Within HSE06, Ca2BeN2 [C2/m] is found to have a calculated energy gap of 2.27 eV.
rhombohedral Pb2TeSe [#166] was studied in HSE06, where its calculated energy gap equals 1.00 eV. Experimentally, PbSe0.5Te0.5 (alloy, Fm-3m) has a band gap of 0.3 eV (300 K, optical gap).
orthorhombic PuBr2Cl2 [#65] was studied in HSE06, where its calculated energy gap equals 2.17 eV.
Within HSE06, tetragonal Cu2GaBS4 [#82] is found to have a calculated energy gap of 3.08 eV.
Within DD-RSH-CAM with spin-orbit coupling, monoclinic SiBrCl2 [#14] is found to have a calculated energy gap of 7.87 eV.
monoclinic K2NaAlO3 [#12] was studied in HSE06, where its calculated energy gap equals 4.54 eV.
Within GW (G0W0 from HSE06), orthorhombic Cs2Th2Se5 [#64] is found to have a calculated energy gap of 2.00 eV.
Within r2SCAN+D4, monoclinic HgC4H10S2 [#15] is found to have a calculated energy gap of 3.10 eV.
orthorhombic KSn3As3 [#62] was studied in DD-r2SCANH with spin-orbit coupling, where its calculated energy gap equals 0.95 eV.
Within DD-r2SCANH with spin-orbit coupling, orthorhombic Rb3AuGe4 [#59] is found to have a calculated energy gap of 1.43 eV.
Within HSE06, rhombohedral Mg2Sc3CrS8 [#166] is found to have a calculated energy gap of 2.60 eV.
Within HSE06, trigonal Mg2Al2Te2Se3 [#164] is found to have a calculated energy gap of 2.64 eV.
tetragonal BaThSb2 [#141] was studied in r2SCAN, where its calculated energy gap equals 0.21 eV.
triclinic ScAsS4 [#2] was studied in HSE06, where its calculated energy gap equals 2.13 eV.
Sc4Bi3Se [Cmmm] was studied in r2SCAN+rVV10, where its calculated energy gap equals 0.00 eV.
Within HSE06, orthorhombic BaZn2O3 [#36] is found to have a calculated energy gap of 3.54 eV.
Within HSE06, MgSb2O6 [C2/m] is found to have a calculated energy gap of 3.15 eV. Measurements on MgSb2O6 (P42/mnm) find an optical gap of 4.05 eV (the middle of three measurements from 3.86 to 4.3 eV, at an unstated temperature).
Within r2SCAN, orthorhombic Sc2TeSe2 [#71] is found to have a calculated energy gap of 1.00 eV.
Ag2HgGeSe2S2 [C2] was studied in r2SCAN+rVV10, where its calculated energy gap equals 0.51 eV.
zinc-blende MgS was studied in HSE06, where its calculated energy gap equals 4.53 eV.
orthorhombic ScTe5 [#63] was studied in HSE06, where its calculated energy gap equals 0.00 eV.
LiClO4·3H2O [P63mc] was studied in HSE06, where its calculated energy gap equals 7.75 eV.
cubic Na8Al6Si6O25 [#195] was studied in HSE06, where its calculated energy gap equals 2.62 eV.
rhombohedral Bi2Te3 was studied in HSE06, where its calculated energy gap equals 0.86 eV. Experimentally, it has a band gap of 0.21 eV.